According to PBE+D3(BJ), CdI2-type MgCl2 has a volume per atom of 22 Å³/atom. In the lab, MgCl2 (P-3m1) shows a volume of 22.68 Å³/atom (diffraction).
At the DFT-LDA level, InS (space group R3m) shows a volume per atom of 25 Å³/atom. Experimentally, InS (Pnnm) has a volume of 23.29 Å³/atom (diffraction).